Computed values

PBE gives GaAlP2 in P-4m2 (+1% biaxial strain in the (001) plane) (remark: without LO-TO splitting) a highest optical phonon frequency at Γ of 434 1/cm.

PW91 predicts that Mg3Sb2 in P-3m1 (remark: without LO-TO splitting) has a highest optical phonon frequency at Γ of 242 1/cm.

PBEsol gives tetragonal CsO2 (at 6 GPa) (remark: without LO-TO splitting) a highest optical phonon frequency at Γ of 1206 1/cm. As measured, CsO2 (I4/mmm) at ambient pressure has a highest zone-centre phonon of 1137 cm⁻¹ (300 K, Raman).

r²SCAN+rVV10 gives PdCd3 in Pm-3m (remark: without LO-TO splitting) a highest optical phonon frequency at Γ of 160 1/cm.

PBEsol predicts that Na4Br3Cl in Pm-3m (remark: without LO-TO splitting) has a highest optical phonon frequency at Γ of 165 1/cm.

SevenNet-0 (machine-learned potential) predicts that LaLuO3 in P3m1 (remark: without LO-TO splitting) has a highest optical phonon frequency at Γ of 516 1/cm.

PBEsol predicts that PbGe11 in P3m1 (remark: without LO-TO splitting) has a highest optical phonon frequency at Γ of 277 1/cm.

PBEsol gives HfZrO4 in Cmmm (+1.6% uniaxial strain along [001]) (remark: without LO-TO splitting) a highest optical phonon frequency at Γ of 781 1/cm.

RPBE gives LiCaSn2 in F-43m (remark: without LO-TO splitting) a highest optical phonon frequency at Γ of 230 1/cm.

PBEsol gives AlBN2 in P3m1 (+2.4% uniaxial strain along [0001]) (remark: without LO-TO splitting) a highest optical phonon frequency at Γ of 973 1/cm.

PET-MAD-S 1.6 (machine-learned potential) gives Ge3Si in R-3m (remark: without LO-TO splitting) a highest optical phonon frequency at Γ of 465 1/cm.

PET-OMat-S (machine-learned potential) predicts that L10 PtPd in P4/mmm (+1.5% biaxial strain in the (001) plane) (remark: without LO-TO splitting) has a highest optical phonon frequency at Γ of 200 1/cm.

PBEsol predicts that Ge2Si in Imm2 (at 4 GPa) (remark: without LO-TO splitting) has a highest optical phonon frequency at Γ of 423 1/cm.

PBE+D3(BJ) predicts that LiAlTe2 in R-3m (remark: without LO-TO splitting) has a highest optical phonon frequency at Γ of 349 1/cm.

PET-OMat-S (machine-learned potential) gives HgMg3S2Se2 in Cmm2 (remark: without LO-TO splitting) a highest optical phonon frequency at Γ of 318 1/cm.

rigid-ion Morse (force field) predicts that rutile SnO2 in P42/mnm (remark: without LO-TO splitting) has a highest optical phonon frequency at Γ of 857 1/cm. As measured, it has a highest zone-centre phonon of 782 cm⁻¹ (rutile, single crystal, B2g).

MACE-MPA-0 (machine-learned potential) gives Sr4As2O in I4/mmm (remark: without LO-TO splitting) a highest optical phonon frequency at Γ of 313 1/cm.

PBEsol predicts that lonsdaleite Ge (+2.4% uniaxial strain along [11-20], other dimensions held) (remark: without LO-TO splitting) has a highest optical phonon frequency at Γ of 281 1/cm. Experiment gives unstrained Ge (4-layer polytype, P63/mmc) a highest zone-centre phonon of 299 cm⁻¹ (powder, Raman).

PBE gives zinc blende MgS (remark: without LO-TO splitting) a highest optical phonon frequency at Γ of 325 1/cm. In experiments on MgS (Fm-3m), the highest zone-centre phonon is 240 cm⁻¹ (infrared spectroscopy).

MACE-MPA-0 (machine-learned potential) predicts that Rh2S3 in R-3c (at 3 GPa) (remark: without LO-TO splitting) has a highest optical phonon frequency at Γ of 322 1/cm.

SevenNet-l3i5 (machine-learned potential) gives VNbC2 in P-6m2 (remark: without LO-TO splitting) a highest optical phonon frequency at Γ of 659 1/cm.

PBE+D3(BJ) predicts that InGa3Se3S in P3m1 (+4.5% uniaxial strain along [1-100], other dimensions held) (remark: without LO-TO splitting) has a highest optical phonon frequency at Γ of 291 1/cm.

PBEsol+D3 predicts that KO4I in I4_1/a (remark: without LO-TO splitting) has a highest optical phonon frequency at Γ of 765 1/cm.

PBE predicts that a two-dimensional structure of InTe (on the lattice of InSe) (remark: without LO-TO splitting) has a highest optical phonon frequency at Γ of 217 1/cm.

PBE predicts that Ag3IBr2 in P-3m1 (remark: without LO-TO splitting) has a highest optical phonon frequency at Γ of 115 1/cm.

RPBE gives hcp Cu in P63/mmc (remark: without LO-TO splitting) a highest optical phonon frequency at Γ of 228 1/cm.

PBE predicts that Heusler TaRu2Al in Fm-3m (at 15 GPa) (remark: without LO-TO splitting) has a highest optical phonon frequency at Γ of 326 1/cm.

GFN1-xTB (tight binding) predicts that B6N5Sb in P-62m (remark: without LO-TO splitting) has a highest optical phonon frequency at Γ of 1384 1/cm.

PBE+D3(BJ) predicts that γ-InSe in R3m (at 4.5 GPa) (remark: without LO-TO splitting) has a highest optical phonon frequency at Γ of 242 1/cm. Experimentally, InSe (γ (3R), R3m) at ambient pressure has a highest zone-centre phonon of 225 cm⁻¹ (single crystal, A1 nonpolar mode, Raman scattering).

PET-MAD-S 1.6 (machine-learned potential) gives Si5C3 in P-43m (remark: without LO-TO splitting) a highest optical phonon frequency at Γ of 709 1/cm.

MACE-MPA-0 (machine-learned potential) predicts that Sr2NbPbO6 in P4/mmm (remark: without LO-TO splitting) has a highest optical phonon frequency at Γ of 663 1/cm.

PET-OMat-S (machine-learned potential) predicts that WGeC2 in P3m1 (remark: without LO-TO splitting) has a highest optical phonon frequency at Γ of 635 1/cm.